{"formula": "VMo5Ge2", "sg": "P-4m2", "case": "neutral vanadium on the Mo site (next to 4 Ge, 8 Mo and 2 V), cell size N_atoms = 32", "xc": "r²SCAN", "density of states within about 0.4 eV of the Fermi level [states/eV per atom]": 0.497}
{"formula": "In6AlP3As4", "sg": "Cm", "case": "neutral Al on the As site (site 3 of 4), cell size N_atoms = 42", "xc": "r²SCAN", "density of states within about 0.4 eV of the Fermi level [states/eV per atom]": 0.387}
{"formula": "IrGe2", "sg": "Fm-3m", "xc": "GGA-PBEsol", "density of states within about 0.4 eV of the Fermi level [states/eV per atom]": 0.441}
{"formula": "YSnSe2O", "sg": "Cmme", "case": "substitutional Lu impurity at the Y site, site fraction 1/6", "xc": "optB88-vdW", "density of states within about 0.4 eV of the Fermi level [states/eV per atom]": 0.222}
{"formula": "MgCr6P4", "sg": "P-6m2", "xc": "HSE", "density of states within about 0.4 eV of the Fermi level [states/eV per atom]": 0.331, "spin polarisation near the Fermi level [%]": -2.62, "largest spin moment on one atom [μB]": 1.879}
{"formula": "VMo2CrN4", "sg": "P-6m2", "xc": "GGA-PBEsol", "density of states within about 0.4 eV of the Fermi level [states/eV per atom]": 0.475}
{"formula": "Sc3Si5", "sg": "P1", "case": "neutral vacant Si site (6-fold site), cell size N_atoms = 32", "xc": "r2SCAN+D3(BJ)", "density of states within about 0.4 eV of the Fermi level [states/eV per atom]": 0.342}
{"formula": "ScPdSi", "sg": "Pnma", "case": "substitutional Sn impurity at the Si site, site fraction 1/8", "xc": "r²SCAN", "density of states within about 0.4 eV of the Fermi level [states/eV per atom]": 0.471}
{"formula": "Ga4N3P", "sg": "R3m", "case": "neutral vacant Ga site (site 2 of 4), cell size N_atoms = 32", "xc": "r2SCAN+SOC", "density of states within about 0.4 eV of the Fermi level [states/eV per atom]": 0.199}
{"formula": "TaPt9Ga2", "sg": "P4/mmm", "xc": "v2-sregTM", "density of states within about 0.4 eV of the Fermi level [states/eV per atom]": 0.422}
{"formula": "rock-salt chromium nitride", "sg": "Fm-3m", "measured": "ordered moment 2.4 μB (for Cr, in the orthorhombic phase below the Néel point, by neutron diffraction)", "xc": "r2SCAN+rVV10", "remark": "not the ground state", "density of states within about 0.4 eV of the Fermi level [states/eV per atom]": 0.500, "spin polarisation near the Fermi level [%]": 84.32, "largest spin moment on one atom [μB]": 2.603}
{"formula": "CsCl-type cobalt monosilicide", "case": "substitutional Mn impurity at the Co site, site fraction 1/16", "xc": "r²SCAN", "density of states within about 0.4 eV of the Fermi level [states/eV per atom]": 0.255, "spin polarisation near the Fermi level [%]": -0.72, "net spin moment of the cell [μB]": 13.75, "largest spin moment on one atom [μB]": 1.049}